DFT results

Crystal, Space group, System, Theory, Result, expt.
monoclinic Mn2Rh2SbIn3, "Pm, no. 6", -, DFT (PBE), magnetization M 0.00 μB/atom, -
hexagonal BiGaFe3Mn3, "P-6m2, no. 187", -3% [0001] uniaxial strain, SCAN, magnetization M 1.71 μB/atom, -
tetragonal FeLaSi, "P4/nmm, no. 129", -4.5% [001] uniaxial strain, DFT (PBEsol), unit cell dimension a 4.076 Å; lattice parameter c 6.705 Å; mass per unit volume 6.644 g cm⁻³; average distance from each atom to its closest neighbor 2.528 Å; shortest La–neighbor distance in the first coordination shell 2.957 Å; distance from La to its farthest first-shell neighbor 3.237 Å, "unstrained FeLaSi (Cu2Sb type, P4/nmm): a = 4.052, c = 7.179 Å"
SiP2O7, P21/c, -, PBE+D3(BJ), V/N 9.6 Å3/atom, SiP2O7 (P63): volume = 11.48 Å³/atom (diffraction)
hexagonal close-packed zirconium, -, -, DFT (PBEsol), bulk elastic modulus 99 GPa, bulk modulus = 89.8 GPa
trigonal Zn2HgCdS4, "P3m1, no. 156", -1% (0001) biaxial strain, PET-MAD-S 1.6 (machine-learned potential), E_strained − E_unstrained 1.467 meV per atom; mean in-plane stress σ∥ (positive = tensile) -1.065 GPa, -
C11b NbSi2, I4/mmm, -0.5% biaxial strain in the (001) plane, DFT (PBE), V/N 14.7 Å3/atom, unstrained NbSi2 (P6222): volume = 14.60 Å³/atom (diffraction)
V2WMoTe8, P3m1, -0.5% biaxial strain in the (0001) plane, DFT (PBE), theoretical Eg 0.00 eV, -